DFT (PBEsol) gives Al1 B1 In2 O6 Zr1 (R3m, rhombohedral) (remark: doubtful: it relaxed to a cell whose proportions differ from the given one's by over 8%) a computed smallest valence-to-conduction band gap at the same k-point of 1.755 eV.
HSE06@PBE gives low quartz (silicon dioxide) (-1% biaxial strain in the (0001) plane) a computed smallest valence-to-conduction band gap at the same k-point of 7.877 eV. As measured, unstrained SiO2 (P42/mnm) has an optical gap of 8.75 eV (single crystal, 290 K, optical absorption threshold).
PBE0@PBE predicts that wurtzite GaN (P63mc) (+1.6% biaxial strain in the (11-20) plane) has a computed smallest valence-to-conduction band gap at the same k-point of 3.541 eV. In experiments on unstrained GaN (wurtzite, P63mc), the band gap is 3.5 eV.
DFT (LDA) predicts that Hf1 O8 Zr3 (C222, orthorhombic) has a computed smallest valence-to-conduction band gap at the same k-point of 3.901 eV.
hybrid DFT (HSE06) gives zinc-blende InSb (F-43m) a computed smallest valence-to-conduction band gap at the same k-point of 0.209 eV. Measurements on it find a band gap of 0.17 eV (ZnS type, 298 K).
HSE06@PBE gives Pt1 S4 Sn1 (C2/m, monoclinic) (+3% biaxial strain in the (001) plane) a computed smallest valence-to-conduction band gap at the same k-point of 1.851 eV.
GW (G₀W₀@PBE) gives lithium arsenide (Fm-3m, cubic) a computed smallest valence-to-conduction band gap at the same k-point of 3.307 eV.
DFT (LDA) predicts that Ga3 N8 Sc2 Y3 (Cm, monoclinic) has a computed smallest valence-to-conduction band gap at the same k-point of 1.379 eV.